Computed values

r2SCAN-L run on LiRh2Ge (Fm-3m) finished: mean atomic volume = 12.8 Å³ per atom
PET-MAD-S 1.6 (machine-learned potential) run on Cs-Mg-Bi compound CsMg4Bi3 (P4/mmm) finished: mean atomic volume = 34.0 Å³ per atom
PBEsol run on scandium sodium copper oxide Sc2NaCuO4 (R-3m), 2:2 superlattice finished: mean atomic volume = 13.3 Å³ per atom
HSE06 run on indium bismuth oxide InBiO2 (P63/mmc) finished: mean atomic volume = 16.6 Å³ per atom
MACE-MPA-0 (machine-learned potential) run on Cu3RbTeSe (P3m1) finished: mean atomic volume = 30.1 Å³ per atom
PBEsol run on Pb5CdS2Se4 (P1) (remark: doubtful: two programs disagree under PBEsol) finished: mean atomic volume = 26.7 Å³ per atom
PET-MAD-S 1.6 (machine-learned potential) run on La3Sn (Pm-3m) finished: mean atomic volume = 32.3 Å³ per atom; vs measured: volume = 33.65 Å³/atom (diffraction)
PBEsol run on ScHfPtZn (P4mm) finished: mean atomic volume = 17.5 Å³ per atom
PBEsol run on gold iridium oxide AuIrO2 (P63/mmc) finished: mean atomic volume = 12.9 Å³ per atom
HISS+SOC run on calcium tantalum oxide CaTaO3 (P4/mbm) finished: mean atomic volume = 12.2 Å³ per atom
MS2 run on TiAuIn2 (P4/mmm), -3.6% uniaxial strain along [001] finished: mean atomic volume = 18.5 Å³ per atom
MEAM (force field) run on iridium finished: mean atomic volume = 14.2 Å³ per atom; vs measured: volume = 14.15 Å³/atom (diffraction)